compound & space group & case & measured & functional & remark & result \\
\hline
hexagonal Lu2O3 & - & at 300 kelvin & - & DFT-r2SCAN & - & ω at 50% κph accumulation 68 cm^-1; ω at 90% κph accumulation 375 cm^-1 \\
LaZr2F11 & Ibam & - & - & DFT-r2SCAN & - & dominant Raman mode frequency 602 cm^-1; percent area of the most intense Raman band 38; Raman scattering efficiency of the most intense mode 18 ×10⁻⁹ per cm per sr; spectrally integrated Raman efficiency (all bands) 47 ×10⁻⁹ per cm per sr; average electronic permittivity εel 2.33 \\
RbNa2AuO2 & Pnnm & - & volume = 18.90 Å³/atom (diffraction) & DFT-r2SCAN & - & average volume per atom 19 Å³/atom \\
MgZn2S3 & Imm2 & - & - & DFT-r2SCAN & signs depend on the cell's orientation & linear electro-optic coefficient r13 1.37 pm/V; linear electro-optic coefficient r51 1.21 pm/V; linear electro-optic coefficient r23 -1.19 pm/V; linear electro-optic coefficient r42 -1.13 pm/V; linear electro-optic coefficient r33 0.04 pm/V \\
K4Al3Si3O12 & P-43n & at 600 kelvin & - & DFT-r2SCAN & - & ω at 50% κph accumulation 60 cm^-1; ω at 90% κph accumulation 472 cm^-1 \\
AgInGeSe4 & I-4 & at 300 kelvin & - & r2SCAN+rVV10 & - & cubic force at classical thermal amplitudes (% of harmonic) 19; percentage of the inverse lifetime of heat-carrying phonons due to four-phonon collisions 15; percentage contribution of tunneling to thermal conductivity 3 \\
Ca5In2P6 & Pbam & - & - & DFT-r2SCAN & - & average on-site harmonic force constant for calcium 73 N/m; average on-site harmonic force constant for indium 142 N/m; average on-site harmonic force constant for phosphorus 114 N/m \\
NaZnAs & P4/nmm & - & - & DFT-r2SCAN & - & static εr 17 \\
CaAs2 & P21/m & at 300 K & - & DFT-r2SCAN & - & median group velocity of heat-carrying phonons along the direction of lowest thermal conductivity 1.5 km s⁻¹; κ-weighted median phonon lifetime for transport along the least conductive direction 12 ps \\
La2NiGaO6 & P2_1/c & - & - & DFT-HSE06 & - & ion-clamped dielectric constant 5.53; optical index n 2.35; birefringence 0.249; sub-gap reflectivity R 0.163; electronic polarizability 16.8 Å³ per formula unit \\
ordered HgSn0.5Si0.5As2 & I-4 & - & - & r2SCAN with spin–orbit coupling & The undoped crystal's own electrons and holes change the coefficient by 10 μV/K or more up to 10¹⁹ per cm³ at 300 K, up to 10²⁰ at 600 K and up to 10²⁰ at 900 K, and the second set's often at heavier doping and lower temperature too. Those values, of which some even have their sign reversed, hang on the gap, and on giving electrons and holes the same relaxation time. r2SCAN usually makes a gap too narrow & σ/τ (undoped, 300 K) 0.62 ×10¹⁸ per Ω m s; σ/τ (undoped, 600 K) 1.7 ×10¹⁸ per Ω m s; σ/τ (undoped, 900 K) 3.1 ×10¹⁸ per Ω m s \\
CoIrAsO6 & P-31c & at 600 kelvin & - & r2SCAN+U & - & a-axis κph within one 100 nm crystallite 4.0 W/(m K); b-axis κph within one 100 nm crystallite 4.0 W/(m K); κL along c in a single 100 nm grain 2.4 W/(m K) \\
BaSeO3 & P21/m & - & - & DFT-r2SCAN & - & cV(298 K) 0.378 J/(g K) \\
CaInVF6 & P312 & - & - & DFT-HSE06 & - & ion-clamped dielectric constant 2.41; optical index n 1.55; birefringence 0.015; sub-gap reflectivity R 0.047; electronic polarizability 12.2 Å³ per formula unit \\
Cu2GaSeS2 & Cc & - & - & DFT-r2SCAN & - & average volume per atom 19 Å³/atom \\
RbGdO2 & R-3m & at 600 kelvin & - & DFT-r2SCAN & - & phonon frequency below which 50% of the heat is carried for a grain size of 100 nm 88 cm^-1; phonon frequency below which 90% of the heat is carried for a grain size of 100 nm 182 cm^-1 \\